DFT results

| crystal | space group | case | theory | remark | mean atomic volume [A^3/atom] | measured |
|---|---|---|---|---|---|---|
| tetragonal iron aluminum tin carbide (Fe6AlSnC2) | I4/mmm | - | PET-OMat-S (machine-learned potential) | - | 10.8 | - |
| Hf5Cd4Al | P4/mmm | - | GGA-PBEsol | - | 19.7 | - |
| orthorhombic strontium iron nitride (SrFeN2) | Cmce | +0.75% biaxial strain parallel to (100) | PET-MAD-S 1.6 (machine-learned potential) | - | 13.8 | - |
| orthorhombic zirconium niobium vanadium nitride (ZrNbVN3) | Imm2 | -1.6% biaxial strain parallel to (001) | MACE-MPA-0 (machine-learned potential) | - | 10.6 | - |
| La2Cr3Si | P63/mmc | - | GGA-PBEsol | - | 18.3 | - |
| VSn2 | P6422 | - | GGA-PBEsol | - | 19.0 | VSn2 (Fddd): volume 20.24 Å³/atom (diffraction) |
| monoclinic In5GaAl2N4Sb4 | Pm | - | r²SCAN | - | 22.3 | - |
| TiHf2TaSi4 | Pmmm | - | PET-OMAD-S (machine-learned potential) | - | 16.0 | - |
| cubic scandium silicide (Sc3Si) | Pm-3m | - | r²SCAN | - | 19.9 | - |
| monoclinic intermetallic SrLaAgZn | Pm | - | GGA-PBEsol | - | 28.1 | - |
| tetragonal intermetallic Co2CuAl3 | P4/mmm | +0.75% biaxial strain parallel to (100) | GGA-PBEsol | - | 11.9 | - |
| BeCdSi2As4 | I-4 | - | HSE | - | 21.3 | - |
| tetragonal Al5As4Bi | I-4 | - | r²SCAN | - | 24.4 | - |
| TiAgAl3 | P3m1 | at 20 GPa | OFR2 | - | 15.3 | - |
| orthorhombic thallium manganese fluoride (TlMn3F7) | Imma | - | PBE+U | - | 15.2 | - |
| orthorhombic intermetallic Sr2Ga2Bi | Cmmm | +1% biaxial strain parallel to (001) | MACE-MPA-0 (machine-learned potential) | - | 30.4 | - |
| AgCu3 | C2/m | - | DFT-LDA | - | 12.2 | - |
| orthorhombic lead cadmium sulfide (Pb3CdS4) | Imma | - | r²SCAN | - | 25.3 | - |
| Cr2PdB2 | Immm | - | r²SCAN | not the ground state; doubtful | 9.9 | - |
| tetragonal intermetallic Rh6CoNiAl8 | I4/mmm | - | PET-MAD-S 1.6 (machine-learned potential) | - | 12.9 | - |
| rhombohedral Te | R-3 | pressure: 2 GPa | HSE | - | 32.5 | Te (P3121) at ambient pressure: volume 33.94 Å³/atom (diffraction) |
| monoclinic C7H7NO2S4 | P21/c | - | rVV10 | - | 12.0 | volume 11.97 Å³/atom (100 K, diffraction) |
| Ag2Cr3NbS8 | R-3m | spins parallel | GGA-PBEsol | - | 18.3 | - |
| orthorhombic barium lead titanium oxide (BaPbTi2O6) | Pmm2 | - | SevenNet-l3i5 (machine-learned potential) | doubtful: it relaxed to a cell whose proportions differ from the given one's by over 8% | 14.2 | - |